HSE predicts that CsCN5O2 [Cc] has a volume of 17.8 Å3/atom.

GGA-PBEsol predicts that Pb3Ge2SSe4 [R3m] (on the lattice of Pb3Sn2SSe4) has a computed band gap of 0.44 eV.

MACE-MPA-0 (machine-learned potential) predicts that Ba2TiPbO6 [P4/mmm] (remark: without LO-TO splitting) has a highest Γ-point phonon frequency of 643 cm⁻¹.

GGA-PBEsol gives Ni2Cu4Al [R3m] (remark: without LO-TO splitting) a highest Γ-point phonon frequency of 356 cm⁻¹.

PET-OMat-S (machine-learned potential) gives orthorhombic SeV [Pnma] a volume of 16.1 Å3/atom. Experiment gives SeV (P63/mmc) a volume of 16.59 Å³/atom (diffraction).

Stillinger-Weber (force field) predicts that rhombohedral Cd₄Hg₃S₆Se [R3m] (remark: without LO-TO splitting) has a highest Γ-point phonon frequency of 376 cm⁻¹.

r²SCAN gives tetragonal CNO₂Ta₄ [P4/mmm] an E_form of -1.13 eV atom⁻¹.

MS-PBEl predicts that rhombohedral Fe₃InMg₂ [R-3m] has an E_form of 0.11 eV atom⁻¹.

GGA-PBEsol predicts that rhombohedral Br₆GaTi [R-3] has a near-Fermi-level density of states (DOS, window half-width ≈ 0.2 eV) of 0.308 states/eV per atom.

r2SCAN+rVV10 predicts that trigonal MoNbTe₆W [P3m1] has a stiffness matrix element C33 of 36.07 GPa, a stiffness matrix element C44 of 16.29 GPa and a Poisson's ratio (Hill) of 0.226.

MACE-MPA-0 (machine-learned potential) gives hexagonal InNi₃ a stiffness matrix element C44 of 57.94 GPa, a Poisson's ratio (Hill) of 0.333, a polycrystalline longitudinal elastic wave velocity v_l of 4.943 km s⁻¹, a v_t (polycrystal) of 2.472 km s⁻¹ and an elastic Debye temperature θ_D of 350.7 K. When it is measured, the Debye temperature is 297 K (single crystal, calorimetric, low-temperature specific heat).

MN12-SX gives trigonal AlAs₄Ga₅Sb₂ [P3m1] a computed smallest direct gap of 0.331 eV.

MS0 gives Hg3STe2 [P1] a computed band gap of 1.40 eV.

GGA-PBEsol predicts that monoclinic Ag₅In₄Ni [C2/m] (+2.4% biaxial strain parallel to (001), zero out-of-plane strain) has a near-Fermi-level density of states (DOS, window half-width ≈ 0.2 eV) of 0.453 states/eV per atom and a mean in-plane stress σ_∥ (positive = tensile) of 3.556 GPa.

GGA-PBEsol predicts that rhombohedral LiNbSe₃ [R-3] (remark: doubtful) has a static dielectric constant of 114.5.

GGA-PBEsol predicts that trigonal FeO₆Sb₂ [P-31m] (P-31m ordering, 67% unlike pairs) has a net magnetization of 0.45 μ_B/atom.